D023 hafnium trialuminide, +0.75% biaxial strain in the (100) plane
functional: DFT-r2SCAN
volume: 17.0 Å³ per atom

Si₆C₅Ge (P3m1)
functional: r2SCAN+rVV10
density of states within about 0.4 eV of the Fermi level: 0.134 states/eV per atom

cubic perovskite PbSnO3 (Pm-3m)
functional: WC
volume: 13.8 Å³ per atom
expt.: PbSnO3 (Fd-3m): volume 15.39 Å³/atom (diffraction)

CdHgPCl (Pmm2), -2.4% biaxial strain in the (010) plane
functional: DFT-PBE
energy relative to the unstrained cell: 6.929 meV/atom
mean in-plane stress, positive in tension: -1.473 GPa

Cd₉Ag₂Co₂ (Fmm2)
functional: DFT-PBE
energy of formation: 0.13 eV per atom

SrGeMoO₆ (P312), -0.75% biaxial strain in the (11-20) plane
functional: DFT-PBE
energy relative to the unstrained cell: 0.706 meV/atom
mean in-plane stress, positive in tension: -0.975 GPa

Zr₂SrBaO₆ (Fm-3m), at 8 GPa
functional: DFT-PBEsol
lattice constant a: 8.195 Å
density: 6.074 g/cm³
mean distance to the nearest neighbour: 2.219 Å
shortest distance from Sr to its first shell of neighbours: 2.898 Å
longest distance from Sr to its first shell of neighbours: 2.898 Å
change in volume: -4.330 %

AlSrLi₃Te₄ (P-43m), -1% biaxial strain in the (001) plane
functional: DFT (LDA)
hole mass (harmonic mean over directions): 0.700 m_e
energy relative to the unstrained cell: 0.915 meV/atom
mean in-plane stress, positive in tension: -0.497 GPa